In6PAs5 (space group P3m1) by SevenNet-l3i5 (machine-learned potential) -> formation enthalpy -0.23 eV atom⁻¹
Y2ScAlN4 (space group R-3m) by GGA-PBE -> formation enthalpy -1.47 eV atom⁻¹
La3RuAl2O9 (space group P4/mmm) by GGA-PBEsol (remark: doubtful: it includes the strain energy of another functional's geometry) -> formation enthalpy -2.98 eV atom⁻¹
CoAl (space group R-3m) by GGA-PBE -> formation enthalpy -0.24 eV atom⁻¹ [experimental value: CoAl (Pm-3m): formation enthalpy = -108 kJ/mol (give or take 0.03, by calorimetry, though another measurement gave -0.694 eV)]
Si3C2Ge (space group P3m1) by r²SCAN (remark: doubtful: it includes the strain energy of another functional's geometry) -> formation enthalpy 0.21 eV atom⁻¹
BiPbAsI2 (space group P-6m2) by r2SCAN+rVV10 -> formation enthalpy -0.24 eV atom⁻¹
Ta3Zr2N5 (space group R-3m) by GGA-PBEsol (remark: doubtful: it includes the strain energy of another functional's geometry) -> formation enthalpy -1.69 eV atom⁻¹
ordered Mg2Si0.5Ge0.5 (space group P4/mmm) by GGA-PBE -> formation enthalpy -0.20 eV atom⁻¹